tistarite (Ti2O3), +2% biaxial strain in the (0001) plane | GFN1-xTB (tight binding) | mean atomic volume: 9.6 Å^3/atom; vs expt.: unstrained Ti2O3 (R-3c): volume = 10.44 Å³/atom (diffraction)